First-principles data

| Crystal | Space group | Case | Functional | Remark | Computed band gap [eV] | measured |
|---|---|---|---|---|---|---|
| SiGe | No. 8 | - | HSE06@PBE | - | 1.05 | Si0.5Ge0.5 (alloy, amorphous): optical gap 1.45 eV (film, hydrogenated a-Si,Ge:H, about 50 at.% Ge, glow discharge, Tauc plot) |
| SnMg₂PI₃ | No. 123 | - | DFT-LDA | - | 0.00 | - |
| Cd₄MgSe₂Te₃ | No. 119 | - | HSE06 hybrid DFT | - | 1.65 | - |
| Al₅P₄As | No. 44 | -2% strain applied along the [100] axis | DFT (PBEsol) | - | 1.08 | - |
| W₂Ta₃C₅ | No. 12 | - | DFT (PBEsol) | - | 0.00 | - |
| CoNi2Ge6 | I4/mmm | -0.5% biaxial strain in the (001) plane | DFT (PBEsol) | - | 0.00 | - |
| Mo₂SSe₃ | No. 164 | P3̄m1 configuration, 5% heteroatomic pairs | HSE06 hybrid DFT | - | 0.90 | - |
| AlGa₂Sb₃ | No. 44 | -2% strain applied along the [100] axis | DFT (PBE) | - | 0.49 | - |
| α-Sn | No. 227 | +1% biaxial strain in (111), no Poisson relaxation | RPBE | - | 0.00 | unstrained Sn (Fd-3m): band gap 0 eV (at an unstated temperature) |
| Cu₂AgSb | No. 156 | +1.5% strain applied along the [112̄0] axis | DFT (PBE) | - | 0.00 | - |
| BeO | F-43m | -0.8% biaxial strain in the (111) plane | GW (G₀W₀@PBE) | - | 9.36 | unstrained BeO (wurtzite, P63mc): band gap 10.6 eV |
| wurtzite CdS | P63mc | - | optB88-vdW | - | 1.13 | band gap 2.42 eV |
| PtHfSSe₃ | No. 6 | - | HSE06@PBE | - | 0.65 | - |
| NbAlSr₂O₆ | No. 123 | at the lattice parameters of Sr₂ScNbO₆ | DFT (PBEsol) | - | 0.70 | - |
| CdPSe₃ | No. 148 | - | r²SCAN+D4 | - | 1.66 | band gap 2.28 eV (rhombohedral) |
| SnSiC₂ | No. 156 | - | SCAN | - | 0.00 | - |
| valentinite (Sb₂O₃) | - | - | PBE0 | - | 3.67 | optical gap 3.3 eV (orthorhombic) |
| InPS₂Te₂ | No. 5 | - | PBE+D3(BJ) | - | 0.22 | - |
| Ga₃AsSb₂ | No. 156 | - | HSEsol | - | 0.00 | - |
| MoNb₅N₆ | No. 38 | +2% strain applied along the [010] axis | DFT-LDA | - | 0.00 | - |
| NbTaLi₂O₆ | No. 146 | - | r2SCAN meta-GGA | - | 4.07 | - |
| ZnPbSeTe | No. 160 | at the lattice parameters of PbCdSeTe | DFT (PBEsol) | - | 0.00 | - |
| NbLiO₃ | No. 99 | +1.12% [001]/[110] shear strain | HSE06@PBE | - | 3.83 | unstrained NbLiO3 (R3c): optical gap 3.85 eV (optical absorption) |
| ZnPbTe₂ | No. 166 | at the lattice parameters of PbCdTe₂ | DFT (PBEsol) | - | 0.00 | - |
| ZnCdS₂ | No. 156 | -1% strain applied along the [0001] axis | HSE06@PBE | - | 2.48 | - |
| C15 Cu₂Mg | - | - | DFT (PBEsol) | - | 0.00 | band gap 0 eV (a metal, no gap) |
| In₂BaTe₄ | - | free-standing 2D crystal, at the lattice parameters of BaBi₂Te₄ | PBE0@PBE | - | 1.91 | - |
| Cd2AsCl | P3m1 | at 3 GPa | r²SCAN+D3(BJ) | - | 0.00 | - |
| anatase TiO₂ | - | - | HSE06 hybrid DFT | - | 3.64 | band gap 3.2 eV (anatase, bulk value) |
| Sn₂SiGe₇C₁₀ | No. 5 | - | HSE06 hybrid DFT | - | 2.20 | - |
| HfSnS4 | P-3m1 | - | PBE+D3(BJ) | - | 0.90 | - |
| In₃AsSb₂ | No. 44 | -0.75% strain applied along the [100] axis | HSE06 hybrid DFT | doubtful: the step to a band edge, which was taken from another method's bands, may not hold here | 0.00 | - |